compound; symmetry; case; measured; method; remark; result
ordered Ga0.5Al1.5O3; R3; +1.2% equibiaxial strain in (0001); Ga0.5Al1.5O3 (alloy, R-3c): band gap 7.88 eV (film, XPS energy-loss onset); HSE06@PBE; -; calculated band gap 6.01 eV
BaGe (barium monogermanide); Cmcm; -; a = 5.062, b = 11.954, c = 4.301 Å (X-ray diffraction, on the paper's own axes); GGA-PBEsol; -; "ρ 5.457 g cm⁻³; mean distance to the closest neighbouring atom 3.012 angstrom; a-axis length 4.998 angstrom; lattice parameter b 12.04 angstrom; cell length c 4.247 angstrom; avg. NN distance at the Ge site (2 neighbors) 2.621 angstrom"
TiCo2Al; P4/mmm; -4.5% uniaxial strain along [001]; -; EAM (force field); doubtful: it relaxed to a cell whose proportions differ from the given one's by over 8%; "elastic strain energy 5.885 meV per atom; uniaxial tensile stress (negative in compression) -3.407 GPa"
3R-calcium disilicide; -; initial space group R-3m, form 1; CaSi2 (P-3m1): volume 22.25 Å³/atom (diffraction); GGA-PBEsol; -; volume 21.9 A^3/atom
HfTiS4; P2/m; at 4 GPa; -; PBE+D3(BJ); -; "first-shell Ti bond distance (max.) 2.416 angstrom; relative volume change -7.615 %"
PbBi; C2/m; +1% uniaxial strain along [100], other dimensions held; -; GGA-PBE; -; calculated band gap 0.00 eV
InVC2; P3m1; P3m1 configuration, 20% heteroatomic pairs; -; GGA-PBE; -; "a-axis length 3.509 angstrom; cell length c 10.53 angstrom; ρ 5.612 g cm⁻³; mean distance to the closest neighbouring atom 1.999 angstrom"
MnHfPTe2; -; 2D sheet; -; RPBE; -; "electronic density of states near the Fermi level (within about 0.2 eV) 0.404 states/eV per atom; largest atomic spin magnetic moment 3.398 μ_B"
GaAlO3; R-3; -1.2% equibiaxial strain in (10-10); GaAlO3 (alloy, R-3c): band gap 6.45 eV (film, XPS energy-loss onset); GGA-PBEsol; -; calculated minimum direct band gap 3.825 eV
AuSbSn2O6; Pmm2; -; -; GGA-PBE; -; volume 14.0 A^3/atom
delta-hafnium nitride; -; -; C44 150 GPa (rock salt), Poisson's ratio 0.25 (cubic), Debye temperature 291 K (NaCl type, 298 K, diffraction, X-ray Debye-Waller factors); GGA-PBEsol; -; "elastic modulus C44 120.5 GPa; Poisson's ratio (Voigt–Reuss–Hill average) 0.260; longitudinal wave velocity of the polycrystalline aggregate 6.075 km s⁻¹; shear sound speed (polycrystalline) 3.458 km s⁻¹; Debye temperature from elastic constants 507.8 K"
MgZnO2; R-3m; -; Mg0.5Zn0.5O (alloy): band gap 4.5 eV (film); r²SCAN; -; calculated band gap 2.98 eV
ordered Cd0.5Zn0.5Te; Pmm2; +0.5% equibiaxial strain in (001); -; GGA-PBE; -; "mh* (harmonic average over directions) 0.153 m_e; elastic strain energy 0.189 meV per atom; mean in-plane stress σ∥ (positive = tensile) 0.237 GPa"
MnCo3PbSn3; R3; -; -; LDA; doubtful: it includes the strain energy of another functional's geometry; ΔEf 0.30 eV/atom
Ga3Al2NP4; R3m; -; -; r²SCAN; doubtful: it includes the strain energy of another functional's geometry; ΔEf -0.52 eV/atom
Sr2MnFeO6; P4/mmm; +0.8% equibiaxial strain in (100); -; GGA-PBEsol; -; volume 11.1 A^3/atom